Ti<sub>5</sub>P<sub>3</sub> (space group Pnma)
functional: r2SCAN
volume: 14.7 Å^3/atom

CaSb (space group Fm-3m)
functional: r2SCAN
volume: 32.7 Å^3/atom

stannite Cu<sub>2</sub>CdSnTe<sub>4</sub>
functional: HSE06+D3
volume: 28.8 Å^3/atom

V<sub>6</sub>MnGe (space group P4/mmm)
functional: r2SCAN
volume: 13.1 Å^3/atom

HgZn<sub>3</sub>Te<sub>4</sub> (space group Pmn2<sub>1</sub>)
functional: r2SCAN+rVV10
volume: 29.6 Å^3/atom

CaAlTaO5 (space group C2/c)
functional: r2SCAN+rVV10
volume: 12.4 Å^3/atom
experiment: CaAlTaO5 (P21/c): volume 12.47 Å³/atom (170 K, diffraction)

InNb<sub>2</sub>S<sub>4</sub> (space group Imm2)
functional: r2SCAN
volume: 22.2 Å^3/atom

perovskite RbUO<sub>3</sub>
functional: r2SCAN+rVV10
volume: 16.1 Å^3/atom
experiment: volume 16.15 Å³/atom (diffraction)

SrNi<sub>3</sub>S<sub>3</sub> (space group P6<sub>3</sub>/m)
functional: r2SCAN+rVV10
volume: 16.5 Å^3/atom

Ni3GeH (space group Pm-3m)
functional: r2SCAN+rVV10
volume: 9.2 Å^3/atom

Mg3CdO4 (space group Cm)
functional: HSE06
volume: 12.9 Å^3/atom

Ca<sub>2</sub>MgZn (space group Cmcm)
functional: r2SCAN
volume: 27.9 Å^3/atom